DFT results

Measurements on unstrained Au2Nb (P6/mmm) find a = 4.61, c = 2.72 Å (diffraction). We ran r²SCAN on Au$_2$Nb [P6/mmm] ((0001) in-plane biaxial strain of +2%) and found that its unit-cell parameter a is 4.754 Å, its c-axis length is 2.724 Å, its calculated density is 15.16 g/cm3, its mean nearest-neighbor separation is 2.724 Å, its shortest center-to-vertex distance in the Nb coordination polyhedron is 2.724 Å and its distance from niobium to the furthest atom in its first coordination sphere is 3.064 Å.

When GaGd$_4$Hg$_2$Pt [Pmmm] (-2.25% axial strain in the [010] direction) is calculated with SevenNet-l3i5 (machine-learned potential) (remark: without LO-TO splitting), the maximum zone-center phonon frequency (no LO-TO splitting) is 131 1/cm.

When wurtzite HgSe [P63mc] is calculated with MS2, the energy relative to the rock-salt phase is -101.0 meV per atom.

We ran PBEsol on GePdTi [F$\bar{4}$3m] and found that its compression modulus is 150 GPa.

When AgCuPd$_4$ [C2/m] (lattice fixed to that of Pd$_4$CuIn) is calculated with BEEF-vdW, the calculated band-gap energy is 0.00 eV.

When Fe$_2$PtRh$_5$ [I4/mmm] ((001) in-plane biaxial strain of +1.5%) is calculated with PBEsol, the cell volume per atom is 13.6 Å3/atom.

We ran optB88-vdW on C12H16Cl2AuN4O2 [P-1] ((001) plane strained biaxially by +0.8%) and found that its calculated band-gap energy is 0.00 eV.

We ran PBEsol on NdNiAl2 [No. 63] ([001] axis strained uniaxially by -1%) (remark: doubtful: the cells may be in different spin or electronic states, so their differences needn't come from the stated change) and found that its mean transverse normal strain is 0.447 %.

When B$_3$Ta$_3$W [R3m] is calculated with MACE-MPA-0 (machine-learned potential), the cell volume per atom is 12.8 Å3/atom.

When MgSeSnTe [P6$_3$mc] is calculated with AK13 (remark: doubtful), the effective mass of electrons is 0.50 m0.

When Cu$_2$Ga$_2$STe$_3$ [P1] (P1 configuration, 50% heteroatomic pairs) is calculated with HSE06, the cell volume per atom is 25.2 Å3/atom.

We ran CHGNet 0.3.0 (machine-learned potential) on CrO$_6$S [P4/mmm] (remark: without LO-TO splitting) and found that its maximum zone-center phonon frequency (no LO-TO splitting) is 1144 1/cm.